Calculated properties

Q: What does PBEsol on HSE06 bands + SOC give for zincblende ZnSe (F-43m) ((001) plane strained biaxially by +2%)?
A: The orientation-averaged electron mobility at room temperature is 762.2 cm² V⁻¹ s⁻¹, the directionally averaged electron mobility in the plane of the applied strain at room temperature is 761.2 cm² V⁻¹ s⁻¹, the electron drift mobility at room temperature, perpendicular to the strain plane is 764.3 cm² V⁻¹ s⁻¹, the hole mobility μ_h at room temperature (averaged over directions) is 99.76 cm² V⁻¹ s⁻¹, the in-plane averaged hole mobility μ_h (strained plane, T = 300 K) is 82.15 cm² V⁻¹ s⁻¹ and the hole mobility μ_h normal to the plane of strain at room temperature is 135.0 cm² V⁻¹ s⁻¹.
Experimentally, unstrained ZnSe (sphalerite, F-43m) has an electron mobility of 540 cm²/(V s) (298 K). Experimentally, unstrained ZnSe (zincblende, F-43m) has a hole mobility of 28 cm²/(V s) (300 K, intrinsic).

Task: estimate the PBEsol on HSE06 bands + SOC result for As1 B2 Sb1 (R3m).
Answer: orientation-averaged electron mobility at room temperature 684.4 cm² V⁻¹ s⁻¹, 300 K electron mobility parallel to the basal plane 688.5 cm² V⁻¹ s⁻¹, μ_e along c at room temperature 676.0 cm² V⁻¹ s⁻¹, electron mobility parallel to the applied stress at room temperature 676.0 cm² V⁻¹ s⁻¹, mean electron mobility transverse to the applied stress at room temperature 688.5 cm² V⁻¹ s⁻¹ and hole mobility μ_h at room temperature (averaged over directions) 3139 cm² V⁻¹ s⁻¹

Task: estimate the PBEsol on HSE06 bands + SOC result for 2H-SnS2 (P-3m1) (at 3 GPa).
Answer: orientation-averaged electron mobility at room temperature 138.1 cm² V⁻¹ s⁻¹, 300 K electron mobility parallel to the basal plane 126.9 cm² V⁻¹ s⁻¹, μ_e along c at room temperature 160.6 cm² V⁻¹ s⁻¹, hole mobility μ_h at room temperature (averaged over directions) 40.54 cm² V⁻¹ s⁻¹, μ_h (⊥ c, 300 K) 14.44 cm² V⁻¹ s⁻¹ and out-of-plane (c-axis) hole mobility at room temperature 92.74 cm² V⁻¹ s⁻¹
As measured, SnS2 (P-3m1) has an electron mobility of 46 cm²/(V s) (single crystal, 298 K, n-type, vapor transport, annealed 500 C in sulfur). As measured, SnS2 (P-3m1) at ambient pressure has an electron mobility of 50 cm²/(V s) (single crystal).

Q: What does PBEsol on HSE06 bands + SOC give for In1 N3 Sc2 (I4/mmm)?
A: The orientation-averaged electron mobility at room temperature is 311.3 cm² V⁻¹ s⁻¹, the 300 K electron mobility parallel to the basal plane is 466.8 cm² V⁻¹ s⁻¹, the μ_e along c at room temperature is 0.308 cm² V⁻¹ s⁻¹ and the out-of-plane (c-axis) hole mobility at room temperature is 2.428 cm² V⁻¹ s⁻¹.

Q: What does PBEsol on HSE06 bands + SOC give for B1 Ga1 P2 (R3m) (+1.5% axial strain in the [11-20] direction)?
A: The orientation-averaged electron mobility at room temperature is 568.3 cm² V⁻¹ s⁻¹, the electron mobility parallel to the applied stress at room temperature is 733.7 cm² V⁻¹ s⁻¹, the mean electron mobility transverse to the applied stress at room temperature is 485.6 cm² V⁻¹ s⁻¹, the hole mobility μ_h at room temperature (averaged over directions) is 624.4 cm² V⁻¹ s⁻¹, the hole mobility parallel to the applied stress at room temperature is 447.4 cm² V⁻¹ s⁻¹ and the μ_p (⊥ stress, avg., 300 K) is 712.9 cm² V⁻¹ s⁻¹.

Task: estimate the PBEsol on HSE06 bands + SOC result for wurtzite InN (P63mc).
Answer: orientation-averaged electron mobility at room temperature 4897 cm² V⁻¹ s⁻¹, 300 K electron mobility parallel to the basal plane 5119 cm² V⁻¹ s⁻¹, μ_e along c at room temperature 4451 cm² V⁻¹ s⁻¹, hole mobility μ_h at room temperature (averaged over directions) 51.41 cm² V⁻¹ s⁻¹, μ_h (⊥ c, 300 K) 56.56 cm² V⁻¹ s⁻¹ and out-of-plane (c-axis) hole mobility at room temperature 41.12 cm² V⁻¹ s⁻¹
Measurements on it find an electron mobility of 3200 cm²/(V s) (wurtzite, 298 K, low doping), an electron mobility of 3300 cm²/(V s) and a hole mobility of 30 cm²/(V s) (wurtzite, 300 K).

Q: What does PBEsol on HSE06 bands + SOC give for Al1 As2 B1 (P-4m2) (-0.5% axial strain in the [100] direction) (remark: doubtful)?
A: The orientation-averaged electron mobility at room temperature is 204.3 cm² V⁻¹ s⁻¹, the electron mobility parallel to the applied stress at room temperature is 159.2 cm² V⁻¹ s⁻¹, the hole mobility μ_h at room temperature (averaged over directions) is 813.7 cm² V⁻¹ s⁻¹, the hole mobility parallel to the applied stress at room temperature is 1208 cm² V⁻¹ s⁻¹ and the μ_p (⊥ stress, avg., 300 K) is 616.4 cm² V⁻¹ s⁻¹.

Task: estimate the PBEsol on HSE06 bands + SOC result for C1 Si1 (Imm2).
Answer: orientation-averaged electron mobility at room temperature 1683 cm² V⁻¹ s⁻¹ and hole mobility μ_h at room temperature (averaged over directions) 746.8 cm² V⁻¹ s⁻¹
Experimentally, C1 Si1 (6-layer polytype, P63mc) has a hole mobility of 90 cm²/(V s) (300 K, handbook's upper value for pure samples). Experimentally, C1 Si1 (6H, P63mc) has an electron mobility of 400 cm²/(V s) (298 K, Hall mobility, n-type, donor concentration 1e16 cm-3).

Q: What does PBEsol on HSE06 bands + SOC give for zincblende BP?
A: The orientation-averaged electron mobility at room temperature is 1391 cm² V⁻¹ s⁻¹ and the hole mobility μ_h at room temperature (averaged over directions) is 1011 cm² V⁻¹ s⁻¹.
In experiments on BP (F-43m), the electron mobility is 40 cm²/(V s) (zincblende, 300 K, approximate) and the hole mobility is 70 cm²/(V s) (300 K).

Task: estimate the PBEsol on HSE06 bands + SOC result for 3C-GaP ((001) plane strained biaxially by -0.5%).
Answer: orientation-averaged electron mobility at room temperature 335.6 cm² V⁻¹ s⁻¹, directionally averaged electron mobility in the plane of the applied strain at room temperature 273.8 cm² V⁻¹ s⁻¹, electron drift mobility at room temperature, perpendicular to the strain plane 459.2 cm² V⁻¹ s⁻¹, hole mobility μ_h at room temperature (averaged over directions) 272.8 cm² V⁻¹ s⁻¹, in-plane averaged hole mobility μ_h (strained plane, T = 300 K) 282.8 cm² V⁻¹ s⁻¹ and hole mobility μ_h normal to the plane of strain at room temperature 252.7 cm² V⁻¹ s⁻¹
In the lab, unstrained GaP (F-43m) shows a hole mobility of 150 cm²/(V s) (298 K). In the lab, unstrained GaP (zinc blende, F-43m) shows an electron mobility of 190 cm²/(V s) (300 K).

Task: estimate the PBEsol on HSE06 bands + SOC result for Al1 N2 Y1 (P3m1) ((0001) plane strained biaxially by -1.5%).
Answer: orientation-averaged electron mobility at room temperature 358.2 cm² V⁻¹ s⁻¹, directionally averaged electron mobility in the plane of the applied strain at room temperature 385.5 cm² V⁻¹ s⁻¹, electron drift mobility at room temperature, perpendicular to the strain plane 303.8 cm² V⁻¹ s⁻¹, hole mobility μ_h at room temperature (averaged over directions) 17.93 cm² V⁻¹ s⁻¹, in-plane averaged hole mobility μ_h (strained plane, T = 300 K) 20.86 cm² V⁻¹ s⁻¹ and hole mobility μ_h normal to the plane of strain at room temperature 12.06 cm² V⁻¹ s⁻¹

Q: What does PBEsol on HSE06 bands + SOC give for Ga1 In1 N2 (R3m) (+0.5% axial strain in the [0001] direction)?
A: The orientation-averaged electron mobility at room temperature is 2646 cm² V⁻¹ s⁻¹, the electron mobility parallel to the applied stress at room temperature is 2842 cm² V⁻¹ s⁻¹, the mean electron mobility transverse to the applied stress at room temperature is 2547 cm² V⁻¹ s⁻¹, the hole mobility μ_h at room temperature (averaged over directions) is 84.81 cm² V⁻¹ s⁻¹, the hole mobility parallel to the applied stress at room temperature is 33.82 cm² V⁻¹ s⁻¹ and the μ_p (⊥ stress, avg., 300 K) is 110.3 cm² V⁻¹ s⁻¹.

Q: What does PBEsol on HSE06 bands + SOC give for rock-salt CaTe (Fm-3m) (+1% biaxial strain in the (001) plane)?
A: The orientation-averaged electron mobility at room temperature is 85.78 cm² V⁻¹ s⁻¹, the directionally averaged electron mobility in the plane of the applied strain at room temperature is 86.14 cm² V⁻¹ s⁻¹, the electron drift mobility at room temperature, perpendicular to the strain plane is 85.06 cm² V⁻¹ s⁻¹, the hole mobility μ_h at room temperature (averaged over directions) is 70.06 cm² V⁻¹ s⁻¹, the in-plane averaged hole mobility μ_h (strained plane, T = 300 K) is 69.28 cm² V⁻¹ s⁻¹ and the hole mobility μ_h normal to the plane of strain at room temperature is 71.62 cm² V⁻¹ s⁻¹.

Task: estimate the PBEsol on HSE06 bands + SOC result for Al1 In1 N2 (R3m) ((0001) plane strained biaxially by -3%).
Answer: orientation-averaged electron mobility at room temperature 914.9 cm² V⁻¹ s⁻¹, directionally averaged electron mobility in the plane of the applied strain at room temperature 757.1 cm² V⁻¹ s⁻¹, electron drift mobility at room temperature, perpendicular to the strain plane 1230 cm² V⁻¹ s⁻¹, hole mobility μ_h at room temperature (averaged over directions) 36.90 cm² V⁻¹ s⁻¹, in-plane averaged hole mobility μ_h (strained plane, T = 300 K) 50.65 cm² V⁻¹ s⁻¹ and hole mobility μ_h normal to the plane of strain at room temperature 9.387 cm² V⁻¹ s⁻¹